Simulation summary

DFT (PBE) predicts that CoCu in P-6m2 (+0.8% biaxial strain in the (10-10) plane) has an average volume per atom of 11.6 Å³/atom. MACE-MPA-0 (machine-learned potential) gives CaNb2O6Pb in P4mm, no. 99 an average volume per atom of 13.6 Å³/atom. DFT (PBEsol) gives GeHfN8Si4 in Pm, no. 6 (ε_biax = +1.2% in the (001) plane) an average volume per atom of 11.9 Å³/atom. rigid-ion Morse (force field) predicts that Li2O3Ti in Immm, no. 71 has an average volume per atom of 8.8 Å³/atom. When Li2O3Ti (C2/c) is measured, the volume is 8.86 Å³/atom (diffraction). DFT (PBEsol) predicts that NiTi2S2Se2 in Cm (-2% uniaxial strain along [100]) has an average volume per atom of 16.3 Å³/atom. DFT (PBEsol) gives GeSn4 in R-3m, no. 166 an average volume per atom of 32.4 Å³/atom. PBE+D3(BJ) gives Zn2PI in P3m1 an average volume per atom of 25.2 Å³/atom. PET-OMat-S+D3(BJ) (machine-learned potential) predicts that AuI in P42/ncm, no. 138 (ε_biax = +4.5% in the (001) plane) has an average volume per atom of 32.6 Å³/atom. Experimentally, unstrained AuI (P42/ncm) has a volume of 32.48 Å³/atom (diffraction). SevenNet-l3i5 (machine-learned potential) predicts that CuMg3S4 in P-6m2, no. 187 has an average volume per atom of 20.3 Å³/atom. rVV10 predicts that CrNbS4 in P-6m2, no. 187 (ε_biax = +1% in the (0001) plane) (remark: doubtful) has an average volume per atom of 18.6 Å³/atom. r2SCAN meta-GGA gives B6N5P in P31m, no. 157 an average volume per atom of 6.8 Å³/atom. DFT (PBEsol) predicts that FePt in P4/mmm, no. 123 has an average volume per atom of 13.2 Å³/atom. GFN1-xTB (tight binding) predicts that GeSiSn2 in R3m, no. 160 (uniaxial strain ε = +2.4% along [11-20]) has an average volume per atom of 27.7 Å³/atom. PET-MAD-S 1.6 (machine-learned potential) gives Se3W in Pm-3m, no. 221 an average volume per atom of 29.2 Å³/atom. Stillinger-Weber (force field) predicts that CdHgSeTe in R3m, no. 160 has an average volume per atom of 30.7 Å³/atom. r2SCAN meta-GGA gives Mo3N4Ti in C2/m, no. 12 an average volume per atom of 9.9 Å³/atom. MACE-MPA-0 (machine-learned potential) predicts that Li5O9P2V in I4/mcm, no. 140 (ε_biax = -0.5% in the (100) plane) has an average volume per atom of 10.3 Å³/atom. RPBE predicts that Al2AsGa4P5 in Cm, no. 8 (ε_biax = -1% in the (001) plane) has an average volume per atom of 21.8 Å³/atom. PET-MAD-S 1.6 (machine-learned potential) gives MgHgZn3S5 in R3m an average volume per atom of 21.4 Å³/atom. r²SCAN+D3(BJ) gives 1T-HfS2 in P-3m1, no. 164 an average volume per atom of 22.2 Å³/atom. PET-OMAD-S (machine-learned potential) gives CuLiSb in P63mc, no. 186 an average volume per atom of 17.4 Å³/atom. DFT (PBE) predicts that Al5As2P3 in R3m, no. 160 has an average volume per atom of 21.9 Å³/atom. DFT (PBEsol) gives cotunnite (Cl2Pb) in Pnma, no. 62 (ε_biax = +3.6% in the (010) plane) an average volume per atom of 26.6 Å³/atom. Experimentally, unstrained Cl2Pb (Pnma) has a volume of 25.91 Å³/atom (diffraction). PET-OMat-S (machine-learned potential) gives Ge3Ni8Si in P-6m2, no. 187 (under 8 GPa pressure) an average volume per atom of 11.2 Å³/atom. DFT (PBEsol) gives AgO2Y in P63/mmc, no. 194 (ε_biax = -1% in the (11-20) plane) an average volume per atom of 15.9 Å³/atom. RPBE gives Ba2LaNbO6 in Fm-3m, no. 225 an average volume per atom of 17.2 Å³/atom. As measured, Ba2LaNbO6 (C2/m) has a volume of 16.10 Å³/atom (diffraction). PET-OMat-S (machine-learned potential) predicts that Ag2GeIn in Fm-3m, no. 225 has an average volume per atom of 20.2 Å³/atom. PET-OMat-S (machine-learned potential) gives cubic fluorite O2Sn (under 3 GPa pressure) an average volume per atom of 11.2 Å³/atom. Experimentally, O2Sn (P42/mnm) at ambient pressure has a volume of 11.91 Å³/atom (diffraction). MACE-MPA-0 (machine-learned potential) gives Co3Ni3Pd2 in Pm, no. 6 (ε_biax = -1% in the (001) plane) an average volume per atom of 12.1 Å³/atom. DFT (PBE) predicts that rock-salt CdO has an average volume per atom of 13.6 Å³/atom. When it is measured, the volume is 12.94 Å³/atom (diffraction). PBE+D3(BJ) predicts that CdO2Pb in P4mm, no. 99 has an average volume per atom of 17.7 Å³/atom. MS2 predicts that CHfMoN in P4/mmm, no. 123 has an average volume per atom of 11.0 Å³/atom.